DFT results

| compound | symmetry | system | lab value | theory | remark | result |
|---|---|---|---|---|---|---|
| high quartz (silica) | - | - | SiO2 (α quartz, P3121): formation enthalpy = -911 kJ/mol, or -3.15 eV/atom (298.15 K) | DFT-r2SCAN | doubtful: it includes the strain energy of another functional's geometry | ΔEf -3.04 eV atom⁻¹ |
| GeBi2Se2Te2 | - | 2D sheet | - | HSE06@PBE | - | theoretical VBM–CBM gap 0.75 eV |
| IrPt2NiSi4 | Pm | +0.5% biaxial strain in the (010) plane | - | DFT-PBEsol | - | N(E) within ~0.2 eV of EF 0.247 states/eV per atom; energy relative to the unstrained structure 0.588 meV/atom; average in-plane stress (tensile positive) 1.184 GPa |
| ordered Ge0.75Si0.25O2 | C2/m | +1% uniaxial strain along [001] | - | LAK | - | electron effective mass 0.31 m0 |
| ordered Sc0.5In0.5N | I4_1/amd | at 5 GPa | - | DFT-PBEsol | - | cell length a 4.542 Å; c lattice constant 9.008 Å; volumetric mass density 6.713 g/cm^3; average nearest-neighbor distance ⟨dNN⟩ 2.211 Å; d_min(N–first shell) 2.190 Å; d_max from N to its first coordination shell 2.314 Å |
| LaLuAl2O6 | R3 | -0.5% biaxial strain in the (0001) plane | - | DFT-PBE | - | energy relative to the unstrained structure 0.860 meV/atom; average in-plane stress (tensile positive) -2.245 GPa |
| Sb2Se2Te | - | 2D sheet, +3% biaxial strain in its plane | - | DFT (LDA) | - | lowest zone-center optical phonon frequency (negative if imaginary) 54.55 cm⁻¹ |
| beta-silver telluride | P2_1/c | +4.5% biaxial strain in the (001) plane | unstrained Ag2Te (P21/c): volume = 22.56 Å³/atom (297 K, diffraction) | PET-OMat-S (machine-learned potential) | - | volume 24.5 A^3/atom |
| Pt8GeSi7 | Pm | +4.5% shear strain between [100] and [001] | - | DFT-PBE | - | N(E) within ~0.4 eV of EF 0.258 states/eV per atom |
| osbornite (titanium nitride) | - | -2% biaxial strain in the (001) plane | - | GFN1-xTB (tight binding) | - | energy relative to the unstrained structure 8.906 meV/atom; average in-plane stress (tensile positive) -8.538 GPa |
| Ca3CdO4 | P4/mmm | - | - | r²SCAN+rVV10 | - | volume 13.4 A^3/atom |
| fcc ruthenium | - | - | - | revPBE+SOC | - | N(E) within ~0.2 eV of EF 1.059 states/eV per atom; average Fermi velocity 6.867 10⁵ m/s |
| Sr2TiTaO6 | P4/mmm | - | - | DFT-PBE | - | ΔEf -3.06 eV atom⁻¹ |
| ScGe2SbTe5 | P3m1 | +1.5% shear strain between [1-100] and [0001] | - | DFT (LDA) | - | theoretical VBM–CBM gap 0.41 eV |
| ordered Ga0.5Al0.5N | P3m1 | -1% biaxial strain in the (0001) plane | - | GW (G0W0@PBE) | - | theoretical lowest direct band-gap energy E_dir 4.176 eV |
| Na3Cl2Br | I4/mmm | +1% biaxial strain in the (110) plane | - | PW91 | - | energy relative to the unstrained structure 0.638 meV/atom; average in-plane stress (tensile positive) 0.427 GPa |
| Ag3CuAu8 | C222 | - | - | MACE-MPA-0 (machine-learned potential) | - | lowest zone-center optical phonon frequency (negative if imaginary) -43.36 cm⁻¹ |
| ordered WSe1.5Te0.5 | P-3m1 | - | - | PBE+D3(BJ) | - | lowest zone-center optical phonon frequency (negative if imaginary) 17.13 cm⁻¹ |
| Ca4Al6O12S | I-43m | - | - | PW91 | - | electron effective mass 0.44 m0 |
| NiAs-type barium oxide | - | -0.5% biaxial strain in the (0001) plane | unstrained BaO (cubic, Fm-3m): band gap = 3.8 eV (300 K) | PBE0+SOC | - | theoretical VBM–CBM gap 4.53 eV |
| ordered Hf0.5Zr0.5Cl4 | P2 | +1.5% biaxial strain in the (001) plane | - | rev-vdW-DF2 | - | energy relative to the unstrained structure 1.285 meV/atom; average in-plane stress (tensile positive) 0.495 GPa |
| In6P5As | Pm | +3% biaxial strain in the (001) plane | - | DFT-PBEsol | - | volume 26.9 A^3/atom |
| MgSnO2 | P4mm | at 1 GPa | - | HSE06+D3(BJ) | - | theoretical lowest direct band-gap energy E_dir 2.703 eV |
| ZrSn3S8 | R-3m | - | - | DFT (LDA) | - | theoretical lowest direct band-gap energy E_dir 0.546 eV |